Simulation summary

* Ge4SSe3 [Pm], at 2 GPa: rev-vdW-DF2 calculated minimum direct energy gap 0.877 eV
* Zr2SeTe3 [P-6m2], P3m1 order with 15% unlike pairs: DFT (LDA) near-Fermi-level density of states (DOS, window half-width ≈ 0.4 eV) 0.516 states/eV per atom
* L12 ZnPt3 [Pm-3m]: AM05 volume 14.4 A^3/atom; vs expt.: volume = 14.75 Å³/atom (diffraction)
* HfZrSn4S12, sheet, +2% uniaxial strain along a shortest lattice vector: LAK E_vac − E_CBM 5.51 eV